Within DFT (LDA), HfSnPt2Se8 (#10) is found to have a calculated maximum gap around the Fermi energy of 0.204 eV and a calculated energy of the lowest unoccupied state relative to the highest occupied state of 0.204 eV. Cd3Zn6Se3AsTe5 (#8) (middle dopant pair) was studied in hybrid DFT (HSE06), where its calculated maximum gap around the Fermi energy equals 1.196 eV and its calculated energy of the lowest unoccupied state relative to the highest occupied state equals 0.000 eV. Experimentally, La4Ti3O12 (R-3) has a band gap of 3.95 eV (powder, diffuse reflectance onset). La4Ti3O12 (#148) was studied in hybrid DFT (HSE06), where its calculated maximum gap around the Fermi energy equals 4.580 eV and its calculated energy of the lowest unoccupied state relative to the highest occupied state equals 4.580 eV. Within RS-DDH, ordered Cs0.5Rb0.5CdP (#164) is found to have a calculated maximum gap around the Fermi energy of 0.947 eV and a calculated energy of the lowest unoccupied state relative to the highest occupied state of 0.947 eV. Within HISS+SOC, a neutral Se(Te) center (site 1 of 6) in ordered W0.25Mo0.75Se0.5Te1.5 (#8) (supercell size: 24 atoms) is found to have a calculated maximum gap around the Fermi energy of 0.492 eV and a calculated energy of the lowest unoccupied state relative to the highest occupied state of 0.492 eV. A neutral Rb vacancy in RbK3Au2P2 (Pm) (32-atom cell) was studied in DFT (LDA), where its calculated maximum gap around the Fermi energy equals 0.848 eV and its calculated energy of the lowest unoccupied state relative to the highest occupied state equals 0.000 eV. P substituting for O (site 3 of 7) in La2Zr2GeO9 (C2/m) (1 in 18) was studied in optB86b-vdW (remark: doubtful), where its calculated maximum gap around the Fermi energy equals 1.317 eV. PbTi2SnO6 (#38) was studied in DD-r2SCANH, where its calculated maximum gap around the Fermi energy equals 2.710 eV and its calculated energy of the lowest unoccupied state relative to the highest occupied state equals 2.710 eV. Within mBEEF, ordered Sn0.375Si0.625 (#25) is found to have a calculated maximum gap around the Fermi energy of 0.229 eV and a calculated energy of the lowest unoccupied state relative to the highest occupied state of 0.229 eV. Within DFT (r2SCAN), a Cd(Sc) center in ScBi2InO6 (#146) (25% Cd doping) is found to have a calculated maximum gap around the Fermi energy of 2.708 eV and a calculated energy of the lowest unoccupied state relative to the highest occupied state of 0.519 eV. In experiments on undoped Bi4Si3O12 (I-43d), the optical gap is 4.35 eV (single crystal, transmission cut-off wavelength). A Cu(Si) center in eulytite (Bi4Si3O12) (1 of 6 replaced) was studied in DD-PBE0, where its calculated maximum gap around the Fermi energy equals 3.091 eV, its calculated energy of the lowest unoccupied state relative to the highest occupied state equals 0.000 eV, its total spin magnetic moment of the cell equals 1 Bohr magnetons and its largest local spin magnetic moment μ_spin equals 0.104 Bohr magnetons. Within revM11, ZrGeO4 (#15) is found to have a calculated maximum gap around the Fermi energy of 11.75 eV and a calculated energy of the lowest unoccupied state relative to the highest occupied state of 11.75 eV. I substituting for S (site 2 of 3) in Re2S3Te (P-1) (1 in 18) was studied in DD-RSH-CAM (remark: doubtful), where its calculated maximum gap around the Fermi energy equals 0.761 eV. An Ag(Mg) center in ordered Mg0.25Cd0.75S0.5Se0.5 (#160) (1 of 4 replaced) was studied in hybrid DFT (HSE06), where its calculated maximum gap around the Fermi energy equals 1.666 eV, its calculated energy of the lowest unoccupied state relative to the highest occupied state equals 0.000 eV and its largest local spin magnetic moment μ_spin equals 0.252 Bohr magnetons. A Ca(Ba) center in Ba2InTaO6 (#225) (25% Ca doping) was studied in DFT (PBEsol), where its calculated maximum gap around the Fermi energy equals 4.077 eV and its calculated energy of the lowest unoccupied state relative to the highest occupied state equals 4.077 eV. Measurements on undoped B3Si (Imma) find a band gap of 2.0 eV (diffuse reflectance). C substituting for B (site 4 of 4) in B3Si (Imma) (1 in 24) was studied in mBJ, where its calculated maximum gap around the Fermi energy equals 1.822 eV and its calculated energy of the lowest unoccupied state relative to the highest occupied state equals 0.000 eV. When Ag2GeS3 (Cmc21) is measured, the band gap is 1.98 eV (optical absorption edge). Ag2GeS3 (#36) was studied in DFT (PBEsol) (remark: doubtful), where its calculated maximum gap around the Fermi energy equals 0.414 eV. In experiments on undoped YCuO2 (phase not stated), the optical gap is 3.5 eV. Within DD-r2SCANH, a Pb(Y) center in 3R delafossite YCuO2 (1 of 7 replaced) is found to have a calculated maximum gap around the Fermi energy of 3.344 eV, a calculated energy of the lowest unoccupied state relative to the highest occupied state of 1.243 eV, a total spin magnetic moment of the cell of 1 Bohr magnetons and a largest local spin magnetic moment μ_spin of 0.180 Bohr magnetons. Measurements on SrSnO3 (Pnma) find an optical gap of 3.88 eV (298 K, direct allowed transition, undoped, UV-visible absorption). Within PBEsol+D3(BJ), a neutral H interstitial in SrSnO3 (P21/m) (30-atom cell) (remark: doubtful: the moment doesn't fit the electron count, so bands are partly filled on this k-mesh) is found to have a calculated maximum gap around the Fermi energy of 1.514 eV and a calculated energy of the lowest unoccupied state relative to the highest occupied state of 0.000 eV. Within hybrid DFT (HSE06), ordered In0.25Al0.75P0.25As0.75 (#6) is found to have a calculated maximum gap around the Fermi energy of 2.058 eV and a calculated energy of the lowest unoccupied state relative to the highest occupied state of 2.058 eV. In experiments on undoped InSe (rhombohedral, R3m), the band gap is 1.32 eV (indirect). Pd substituting for Se (site 1 of 2) in gamma-InSe (R3m) (12.5% Pd) was studied in DD-r2SCANH, where its calculated maximum gap around the Fermi energy equals 0.805 eV and its calculated energy of the lowest unoccupied state relative to the highest occupied state equals 0.805 eV. Within DFT (LDA), a Si(Al) center (site 2 of 2) in Sc2InAl3N6 (#164) (1 of 12 replaced) is found to have a calculated maximum gap around the Fermi energy of 1.019 eV and a calculated energy of the lowest unoccupied state relative to the highest occupied state of 0.000 eV. Within DFT (LDA), ordered Mg0.25Cd0.5Zn0.25Te (#1) is found to have a calculated maximum gap around the Fermi energy of 1.027 eV and a calculated energy of the lowest unoccupied state relative to the highest occupied state of 1.027 eV. Within hybrid DFT (HSE06), a C(O) center (site 1 of 4) in LaTaO4 (#36) (12.5% C doping) is found to have a calculated maximum gap around the Fermi energy of 1.479 eV, a calculated energy of the lowest unoccupied state relative to the highest occupied state of 1.479 eV and a total spin magnetic moment of the cell of 2 Bohr magnetons.